| Formula | Case | experiment | Method | Computed minimum direct band gap [eV] |
|---|---|---|---|---|
| zircon-type ScVO4 | external pressure of 8 GPa | ScVO4 (I41/amd) at ambient pressure: optical gap = 3.49 eV (77 K, lowest band of the luminescence excitation spectrum) | HISS | 5.122 |